Formula & Space group & Case & Method & Remark & Result & expt. \\
\hline
rhombohedral Pb₂BiI & R3̄m & - & PBEsol & - & elastic constant C44 27.32 GPa; Poisson's ratio (Hill average) 0.281; longitudinal speed of sound in a polycrystal 2.586 km/s; transverse speed of sound in a polycrystal 1.427 km/s; elastic Debye temperature 143.6 K & - \\
tetragonal Fe₄MnPd₃ & P4/mmm & - & PET-OMat-S (machine-learned potential) & - & lowest optical phonon at the zone centre (negative if imaginary) 78.01 cm⁻¹ & - \\
monoclinic TiSnPt₂S₈ & C2/m & - & PET-OMAD-S+D3(BJ) (machine-learned potential) & - & shear modulus (Hill average) 28.86 GPa; Young's modulus (Hill average) 72.95 GPa; Poisson's ratio (Hill average) 0.264; longitudinal speed of sound in a polycrystal 3.893 km/s; transverse speed of sound in a polycrystal 2.205 km/s; elastic Debye temperature 273.8 K & - \\
tetragonal SrNi₂Pb₂ & I4/mmm & - & r2SCAN & - & density 8.901 g/cm³; mean distance to the nearest neighbour 2.773 Å; lattice constant a 4.572 Å; lattice constant c 11.06 Å; mean distance from the Pb site to its 4 nearest neighbours 2.569 Å & - \\
orthorhombic ordered SrSe₀.₂₅Te₀.₇₅ & Cmmm & -1.2% uniaxial strain parallel to [100] & MVS & doubtful & mean electron mass 0.36 m_e & - \\
tetragonal In₂CS & I4̄2d & +3% uniaxial strain parallel to [110] & HSE06 & - & computed smallest direct gap 1.429 eV; median energy of the optical transitions 5.837 eV; energy relative to the unstrained cell 5.836 meV/atom; uniaxial stress, positive in tension 2.993 GPa & - \\
orthorhombic MgPd₄Zn₂Ga & Cmmm & at 4 GPa & PBEsol & - & density of states within about 0.4 eV of the Fermi level 0.293 states/eV per atom & - \\
tetragonal W₅Si₃ (pentatungsten trisilicide) & I4/mcm & (110) biaxial strain, ε = -0.8% & SevenNet-l3i5 (machine-learned potential) & - & volume 14.5 Å³/atom & - \\
orthorhombic ordered La₂GeS₀.₅Se₀.₅ & Imma & Imma ordering, 62% unlike pairs & PBEsol & doubtful & density of states within about 0.4 eV of the Fermi level 0.409 states/eV per atom & - \\
cubic ScIrCoGe & F4̄3m & at 15 GPa & r2SCAN & - & computed band gap 0.00 eV & - \\
rocksaline MgWN₂ & - & - & AM05 & - & volume 9.6 Å³/atom & - \\
tetragonal Sr₂FeTaO₆ & P4/mmm & (001) biaxial strain, ε = +2% & PBEsol+DMFT & - & computed band gap 0.00 eV & Sr2FeTaO6 (alloy, Pnma): band gap = 2.08 eV (nanostructure, diffuse reflectance) \\